First-principles data

Formula & Symmetry & Case & experiment & Functional & Remark & Result \\
\hline
lithium hydrogen sulfide (LiHS) & Pmc2$_{1}$, no. 26 & sulfur-site antimony (site 1 of 2), on 1 of 8 sublattice sites & - & DFT (r2SCAN) & - & lattice constant b 4.158 angstrom; c lattice constant 7.896 angstrom; avg. dopant–NN distance 1.710 angstrom; volumetric strain based on volume per atom 6.524 % \\
A15 Mo$_{3}$Os & Pm$\bar{3}$n, no. 223 & neutral molybdenum vacancy, 32 atoms per supercell & - & r2SCAN+D3(BJ)-ATM & - & DOS near E$_{F}$ (about ±0.4 eV) 0.883 states/eV per atom \\
C1 S1 Si1 Zn1 & R3m, no. 160 & two-dimensional structure, layer number N = 1 & - & PBE+D3(BJ) & - & cleavage energy E$_{cl}$ 0.51 J/m2 \\
Hf1 O8 Si2 Sn1 & I$\bar{4}$m2, no. 119 & silicon-site boron (site 1 of 2), 25% B doping & - & DFT (LDA) & - & M$_{tot}$ per cell 1 Bohr magnetons; largest local magnetic moment (spin contribution) 0.222 Bohr magnetons \\
WMo2S2Se4 & Cm & - & - & PET-OMAD-S+D3(BJ) (machine-learned potential) & without LO-TO splitting & highest Γ-point phonon frequency 415 cm-1 \\
As2 Ga3 Sb1 & P3m1, no. 156 & (11$\bar{2}$0) face, film 4.2 angstroms in thickness & - & AM05 & - & theoretical minimum direct band gap 1.693 eV \\
monoclinic triiron tetraselenide & - & - & b = 3.532 Å (powder, diffraction, on the paper's own axes), density 6.52 g/cm³ (monoclinic, pseudo NiAs type, powder, 293 K, X-ray density from cell, neutron diffraction) & DFT-PBE & - & lattice constant a 12.31 angstrom; lattice constant b 3.420 angstrom; c lattice constant 6.091 angstrom; ρ 7.010 g cm⁻³; avg. NN distance r$_{NN}$ 2.392 angstrom; β angle of the conventional unit cell 116.7 deg \\
rocksalt indium(III) nitride & Fm$\bar{3}$m, no. 225 & (001) face, film 13.9 angstroms in thickness & bulk InN (P63mc): band gap 0.7 eV (approximate) & DFT-PBEsol & - & theoretical energy gap 0.00 eV \\
C5 Hf3 Nb2 & C2/m, no. 12 & neutral niobium vacancy, 30-atom host supercell, chemical potentials taken from the elemental phases & - & DFT-PBEsol & doubtful: it relaxed to a cell whose proportions differ from the given one's by over 8% & formation energy 7.63 eV \\
cubic BaTiO3 & Pm-3m & - & bulk modulus 200 GPa (cubic perovskite) & DFT (r2SCAN) & - & bulk modulus K 181 GPa \\
manganese monoxide (MnO) & R$\bar{3}$m, no. 166 & neutral manganese vacancy, 28-atom simulation cell, Mn-rich chemical potentials & - & DFT-PBEsol & - & formation energy -0.19 eV \\
lithium niobite (LiNbO$_{2}$) & Cmcm, no. 63 & oxygen-site nitrogen, 25% N-doped, under -1% (11$\bar{2}$0) epitaxial strain & - & DFT (r2SCAN) & - & theoretical energy gap between occupied and unoccupied states 0.000 eV \\
Nb3 Te4 & P6$_{3}$/m, no. 176 & (0001) face, film 9.1 angstroms in thickness & - & DFT-PBE & - & DOS near E$_{F}$ (about ±0.2 eV) 0.966 states/eV per atom \\
Ti1 W2 & Cmmm, no. 65 & - & - & DFT-PBEsol & doubtful: it includes the strain energy of another functional's geometry & E$_{f}$ -0.03 eV atom⁻¹ \\
Hf2Ta3C5 & R-3m & - & - & DFT (LDA) & - & DOS near E$_{F}$ (about ±0.4 eV) 0.269 states/eV per atom \\
Ga1 In1 P1 Sb1 & P3m1, no. 156 & (11$\bar{2}$0) face, film 6.3 angstroms in thickness & - & DFT (r2SCAN) & doubtful: it includes the strain energy of another functional's geometry & surface energy 0.34 J/m2 \\
rocksalt silver(I) chloride & Fm$\bar{3}$m, no. 225 & (001) face, film 8.2 angstroms in thickness & AgCl (Fm-3m): ionisation energy 6 eV (photoemission threshold) & TPSS & - & E$_{vac}$ − E$_{VBM}$ 5.43 eV \\
As2 Be1 Ge1 & R3m, no. 160 & - & - & DFT (LDA) & - & lattice constant a 3.792 angstrom; c lattice constant 18.48 angstrom; ρ 5.011 g cm⁻³; avg. NN distance r$_{NN}$ 2.276 angstrom; shortest nearest-neighbor distance 2.229 angstrom \\
Be4 Mg2 N1 P3 & Cm, no. 8 & (010) face, film 3.5 angstroms in thickness & - & HSE06@PBE & - & EA 2.63 eV \\
rocksalt lutetium bismuthide & Fm$\bar{3}$m, no. 225 & - & - & DFT-PBE & - & E$_{f}$ -0.74 eV atom⁻¹ \\
Cd1 Se3 Zn2 & P6$_{3}$mc, no. 186 & zinc-site gallium (site 1 of 2), on 1 of 12 sublattice sites & - & DFT (r2SCAN) & - & theoretical largest energy gap near the Fermi level 1.038 eV; theoretical energy gap between occupied and unoccupied states 0.000 eV \\
As2 Mo1 P2 W1 & Cm, no. 8 & arsenic-site tellurium (5-fold site), 25% Te doping & - & DFT (r2SCAN) & - & DOS near E$_{F}$ (about ±0.4 eV) 0.288 states/eV per atom \\
In1 N3 Sc2 & - & (10$\bar{1}$0)-oriented film, ~11 Å thick ({211} of the parent cubic lattice) & - & DFT-PBE & - & EA 3.42 eV \\
rock-salt BaO & Fm-3m & neutral Ba vacancy, 32-atom cell & - & LAK & - & M$_{tot}$ per cell 2 Bohr magnetons; largest local magnetic moment (spin contribution) 0.258 Bohr magnetons \\